DFT results

Q: What does DFT (LDA) give for O substituting for N (site 2 of 4) in Y3Sc4InN8 [P-4m2] (1 in 16)?
A: The theoretical widest gap near the Fermi level is 0.315 eV and the theoretical gap between filled and empty levels is 0.000 eV.

Q: What does DFT-r2SCAN give for an As substitutional on N (As_N) (site 2 of 2) in calcium silicon nitride [Pna21] (site fraction 1/16)?
A: The theoretical widest gap near the Fermi level is 3.141 eV and the theoretical gap between filled and empty levels is 3.141 eV.
When undoped CaSiN2 (Pbca) is measured, the optical gap is 4.5 eV (at an unstated temperature, by diffuse reflectance).

Q: What does DD-r2SCANH give for V substituting for Ca in CaAl2O4 [P21/m] (1 in 4)?
A: The theoretical widest gap near the Fermi level is 6.373 eV, the theoretical gap between filled and empty levels is 6.373 eV, the net spin moment of the cell is 3 μB and the largest spin moment on one atom is 2.505 μB.

Q: What does DFT-HSE06 give for Ba3OS2 [P-3m1]?
A: The theoretical widest gap near the Fermi level is 3.114 eV and the theoretical gap between filled and empty levels is 3.114 eV.

Q: What does RS-DDH give for a F substitutional on O (F_O) (site 4 of 8) in HfTiGe2O8 [Cm] (site fraction 1/24)?
A: The theoretical widest gap near the Fermi level is 3.020 eV, the theoretical gap between filled and empty levels is 2.438 eV, the net spin moment of the cell is 1 μB and the largest spin moment on one atom is 0.717 μB.

Q: What does M06-SX give for LaInOSe2 [Aem2]?
A: The theoretical widest gap near the Fermi level is 2.138 eV and the theoretical gap between filled and empty levels is 2.138 eV.

Task: estimate the HISS result for a Te substitutional on Se (Te_Se) in YTlSSe [P63mc] (site fraction 1/8).
Answer: theoretical widest gap near the Fermi level 2.075 eV and theoretical gap between filled and empty levels 2.075 eV

Q: What does DD-RSH-CAM give for a neutral Ta-site vacancy (V_Ta) in ScHfTaO6 [P42nm] (36 atoms per supercell) (remark: doubtful)?
A: The theoretical widest gap near the Fermi level is 2.934 eV.

Q: What does DFT-r2SCAN give for an Ag substitutional on Zn (Ag_Zn) in BaZn2B2O6 [P-1] (site fraction 1/6)?
A: The theoretical widest gap near the Fermi level is 2.919 eV and the theoretical gap between filled and empty levels is 0.571 eV.

Q: What does DFT-HSE06 give for Pb4Sn2S3Se3 [Pmm2] (remark: doubtful: the k-mesh, or the interpolation on it, may be too coarse)?
A: The theoretical widest gap near the Fermi level is 0.292 eV and the theoretical gap between filled and empty levels is 0.292 eV.

Q: What does DFT-HSE06 give for a Pb substitutional on Ga (Pb_Ga) (site 1 of 3) in Ga3Al4P6As [Cm] (site fraction 1/9)?
A: The theoretical widest gap near the Fermi level is 1.657 eV and the theoretical gap between filled and empty levels is 0.000 eV.

Q: What does mTASK give for a neutral C vacancy in HgC4N2H4Br2 [C2/m] (26-atom cell)?
A: The theoretical widest gap near the Fermi level is 2.011 eV and the theoretical gap between filled and empty levels is 2.011 eV.

Q: What does PBEsol+D3(BJ) give for a neutral Cd-site vacancy (V_Cd) (site 1 of 2) in cadmium sulphide [P63mc] (32 atoms per supercell) (remark: doubtful: the moment doesn't fit the electron count, so bands are partly filled on this k-mesh)?
A: The theoretical widest gap near the Fermi level is 1.333 eV and the theoretical gap between filled and empty levels is 0.000 eV.
Experimentally, undoped CdS (sphalerite, F-43m) has a band gap of 2.42 eV (298 K).

Task: estimate the DFT-PBEsol result for CdZn2SSe2 [I-4m2].
Answer: theoretical widest gap near the Fermi level 1.033 eV and theoretical gap between filled and empty levels 1.033 eV

Q: What does DFT-PBEsol give for a S substitutional on N (S_N) in tetragonal ADA (H6AsNO4) (site fraction 1/4) (remark: doubtful: the cell's symmetry or starting geometry may have kept it from a lower structure)?
A: The theoretical widest gap near the Fermi level is 1.941 eV and the theoretical gap between filled and empty levels is 0.114 eV.

Q: What does DFT-HSE06 give for Sr3Bi2 [R-3c]?
A: The theoretical widest gap near the Fermi level is 1.007 eV and the theoretical gap between filled and empty levels is 1.007 eV.

Q: What does DFT-r2SCAN give for a neutral Ga vacancy (site 2 of 4) in Ga4Al3N5P2 [Cm] (28-atom cell) (remark: doubtful: the moment doesn't fit the electron count, so bands are partly filled on this k-mesh)?
A: The theoretical widest gap near the Fermi level is 0.424 eV and the theoretical gap between filled and empty levels is 0.000 eV.

Q: What does TASK give for InGa2P3 [P3m1]?
A: The theoretical widest gap near the Fermi level is 1.876 eV and the theoretical gap between filled and empty levels is 1.876 eV.

Q: What does DFT-HSE06 give for P substituting for N (6-fold site) in BaHfN2 [P4/nmm] (1 in 16)?
A: The theoretical widest gap near the Fermi level is 2.022 eV and the theoretical gap between filled and empty levels is 2.022 eV.
In experiments on undoped BaHfN2 (P4/nmm), the band gap is 2.17 eV (polycrystal, optical absorption edge).

Task: estimate the SCAN+rVV10 result for a neutral Zn interstitial in MgZn5S5Se [R3m] (36-atom cell).
Answer: theoretical widest gap near the Fermi level 1.322 eV and theoretical gap between filled and empty levels 1.322 eV

Q: What does DFT-HSE06 give for MgZn2O3 [I4/mmm]?
A: The theoretical widest gap near the Fermi level is 3.442 eV and the theoretical gap between filled and empty levels is 3.442 eV.
Experimentally, MgZn2O3 (alloy, P63mc) has a band gap of 3.99 eV (film, optical transmission).

Q: What does r2SCAN+D3(BJ)-ATM give for a neutral S-site vacancy (V_S) (site 4 of 4) in HgZn7S4Te4 [P3m1] (48 atoms per supercell)?
A: The theoretical widest gap near the Fermi level is 0.204 eV and the theoretical gap between filled and empty levels is 0.204 eV.

Task: estimate the HSE06+D3 result for Te substituting for Se in cinnabar-type HgSe [P3221] (1 in 12).
Answer: theoretical widest gap near the Fermi level 1.514 eV and theoretical gap between filled and empty levels 1.514 eV
In the lab, undoped HgSe (F-43m) shows a band gap of 0.0 eV (zero-gap material).

Task: estimate the DFT-HSE06 result for a H substitutional on O (H_O) in scheelite-type calcium molybdate [I41/a] (site fraction 1/16).
Answer: theoretical widest gap near the Fermi level 2.737 eV, theoretical gap between filled and empty levels 2.218 eV and net spin moment of the cell 1 μB
In experiments on undoped CaMoO4 (tetragonal scheelite, I41/a), the band gap is 4.5 eV (single crystal, optical absorption).

Task: estimate the r2SCAN+D3(BJ)-ATM result for a vanadium substitutional on Ti (site 1 of 3) in Ti5Pt5Ge2Si3 [Imm2] (site fraction 1/10).
Answer: theoretical widest gap near the Fermi level 0.386 eV and theoretical gap between filled and empty levels 0.179 eV

Task: estimate the DD-RSH-CAM result for neutral interstitial H (H_i) in GeSi11 [R3] (48 atoms per supercell).
Answer: theoretical widest gap near the Fermi level 0.266 eV and largest spin moment on one atom 0.027 μB

Task: estimate the B1WC result for a P substitutional on S (P_S) (site 1 of 2) in Ga8TeSe5S2 [P1] (site fraction 1/4).
Answer: theoretical widest gap near the Fermi level 0.912 eV and theoretical gap between filled and empty levels 0.000 eV

Q: What does DFT-HSE06 give for Al5Sb3Se3 [Pmm2]?
A: The theoretical widest gap near the Fermi level is 1.452 eV and the theoretical gap between filled and empty levels is 1.452 eV.

Task: estimate the DFT-HSE06 result for a neutral B-site vacancy (V_B) (site 1 of 2) in GaAlB2P4 [Cm] (32 atoms per supercell) (remark: doubtful: the moment doesn't fit the electron count, so bands are partly filled on this k-mesh).
Answer: theoretical widest gap near the Fermi level 0.747 eV, theoretical gap between filled and empty levels 0.000 eV, net spin moment of the cell 0.750 μB and largest spin moment on one atom 0.255 μB

Q: What does CAM-B3LYP give for Ge substituting for O in α-AgGaO2 [R-3m] (1 in 14)?
A: The theoretical widest gap near the Fermi level is 1.500 eV.
Experiment gives undoped AgGaO2 (α, R-3m) a band gap of 2.4 eV.

Task: estimate the DFT-PBEsol result for BaMnCO3F2 [P63/m].
Answer: theoretical widest gap near the Fermi level 2.030 eV and theoretical gap between filled and empty levels 2.030 eV

Q: What does DFT-HSE06 give for an Y substitutional on Sr (Y_Sr) (6-fold site) in Sr3Ga2As4 [C2/c] (site fraction 1/12)?
A: The theoretical widest gap near the Fermi level is 1.187 eV and the theoretical gap between filled and empty levels is 0.000 eV.